First-principles data

We ran LDA on Al4N3Sb (#6) and found that its density of electronic states g(E) within roughly 0.2 eV on either side of the Fermi level is 0.201 states/eV per atom. When PdSnF6 (R-3) (+0.75% biaxial strain in the (0001) plane) is calculated with rSCAN, the density of electronic states g(E) within roughly 0.2 eV on either side of the Fermi level is 0.885 states/eV per atom. When Mo4GaGe (#123) is calculated with HISS+SOC, the density of electronic states g(E) within roughly 0.2 eV on either side of the Fermi level is 0.554 states/eV per atom. We ran PBEsol on HgGa4P4Te (R3m) (-3.6% biaxial strain in the (0001) plane) and found that its density of electronic states g(E) within roughly 0.2 eV on either side of the Fermi level is 0.159 states/eV per atom, its total energy per atom referenced to zero strain is 24.64 meV atom⁻¹ and its average in-plane normal stress (+ tensile, − compressive) is -4.885 GPa. When Ba2Cu2CoO2S2 (I4/mmm) at ambient pressure is measured, the ordered moment is 4.5 μB (for Co, 5 K, powder neutron diffraction). We ran EV93 on Ba2Cu2CoO2S2 (#139) (at p = 12 GPa) and found that its density of electronic states g(E) within roughly 0.2 eV on either side of the Fermi level is 0.285 states/eV per atom, its degree of spin polarisation around E_F is -60.16 % and its highest spin magnetic moment among all atomic sites is 1.537 μ_B. When Ba2GeAl (R3m) is calculated with vdW-DF3-opt2, the density of electronic states g(E) within roughly 0.2 eV on either side of the Fermi level is 0.880 states/eV per atom and the mean Fermi speed is 2.985 10⁵ m/s. Experimentally, unstrained CoPt3 (Cu3Au type, Pm-3m) has an ordered moment of 1.64 μB (for Co, atomically ordered). We ran HSE12s on CoPt3 (#12) ((001) biaxial strain, ε_∥ = +3.6%, ε_⊥ = 0) and found that its density of electronic states g(E) within roughly 0.2 eV on either side of the Fermi level is 0.430 states/eV per atom, its degree of spin polarisation around E_F is -35.47 %, its highest spin magnetic moment among all atomic sites is 2.677 μ_B, its total energy per atom referenced to zero strain is 52.19 meV atom⁻¹ and its average in-plane normal stress (+ tensile, − compressive) is 14.22 GPa. When Y2Ir2Cu (#71) (ε_[010] = -1.5%, uniaxial) is calculated with HLE17, the density of electronic states g(E) within roughly 0.2 eV on either side of the Fermi level is 0.507 states/eV per atom. We ran WC on Cu2SnSb (#166) (with the lattice vectors of Au2SnSb) and found that its density of electronic states g(E) within roughly 0.2 eV on either side of the Fermi level is 0.496 states/eV per atom and its mean Fermi speed is 8.379 10⁵ m/s. We ran TM on Be2Ge2BiSb3 (#5) (with the lattice vectors of Be2Si2BiSb3) and found that its density of electronic states g(E) within roughly 0.2 eV on either side of the Fermi level is 0.029 states/eV per atom. When RuCuAl2 (#67) is calculated with PBEsol, the density of electronic states g(E) within roughly 0.2 eV on either side of the Fermi level is 0.481 states/eV per atom. We ran sX-LDA on Ti2MoAu (#225) and found that its density of electronic states g(E) within roughly 0.2 eV on either side of the Fermi level is 0.803 states/eV per atom and its mean Fermi speed is 3.803 10⁵ m/s. We ran SCAN on TiZnAl (Immm) and found that its density of electronic states g(E) within roughly 0.2 eV on either side of the Fermi level is 0.345 states/eV per atom. When InB2P2Sb (#156) (with the lattice vectors of GaB2P2Sb) is calculated with LDA, the density of electronic states g(E) within roughly 0.2 eV on either side of the Fermi level is 0.167 states/eV per atom. We ran HSE06 on Ga3BNAs3 (#8) and found that its density of electronic states g(E) within roughly 0.2 eV on either side of the Fermi level is 0.027 states/eV per atom. We ran PBEsol on Y3LuCo4 (#8) (at p = 5 GPa) and found that its density of electronic states g(E) within roughly 0.2 eV on either side of the Fermi level is 0.834 states/eV per atom. We ran PBEsol on MoRu5Al4 (#123) and found that its density of electronic states g(E) within roughly 0.2 eV on either side of the Fermi level is 0.742 states/eV per atom, its G_Hill is 111.7 GPa, its Hill Young's modulus E_H is 288.9 GPa, its C11 is 337.9 GPa, its C12 is 163.0 GPa and its C13 is 186.8 GPa. When NbSi (#198) is calculated with PBEsol, the density of electronic states g(E) within roughly 0.2 eV on either side of the Fermi level is 0.512 states/eV per atom. We ran MS1 on BaRh2O6 (P-31m) (on the lattice of CaRh2O6) and found that its density of electronic states g(E) within roughly 0.2 eV on either side of the Fermi level is 0.365 states/eV per atom. We ran SCAN on MnGa (P213) (at 10 GPa) and found that its density of electronic states g(E) within roughly 0.2 eV on either side of the Fermi level is 0.564 states/eV per atom, its degree of spin polarisation around E_F is -63.30 % and its highest spin magnetic moment among all atomic sites is 3.130 μ_B. We ran r2SCAN on Zr3In2Si (#123) (with the lattice vectors of Zr3In2Al) and found that its density of electronic states g(E) within roughly 0.2 eV on either side of the Fermi level is 0.560 states/eV per atom, its intraband plasma frequency ω_p (isotropic average) is 4.186 eV, its ħω_p,ab is 4.958 eV, its free-carrier plasma energy in the c direction is 1.841 eV, its orientation-averaged ρλ product is 16.29 10⁻¹⁶ Ω m² and its basal-plane resistivity scaling figure of merit (ρ_0λ) is 11.89 10⁻¹⁶ Ω m². We ran v2-sregTM on WTiN (C2/m) and found that its density of electronic states g(E) within roughly 0.2 eV on either side of the Fermi level is 0.625 states/eV per atom. We ran WC on Cu3Ni3Sn2 (#69) ((100) biaxial strain, ε = -3%) and found that its density of electronic states g(E) within roughly 0.2 eV on either side of the Fermi level is 0.512 states/eV per atom. When VIr2Zn (#123) is calculated with PBEsol, the density of electronic states g(E) within roughly 0.2 eV on either side of the Fermi level is 0.751 states/eV per atom, the mean Fermi speed is 5.016 10⁵ m/s, the G_Hill is 103.0 GPa, the Hill Young's modulus E_H is 272.0 GPa, the C11 is 430.6 GPa and the C12 is 128.8 GPa.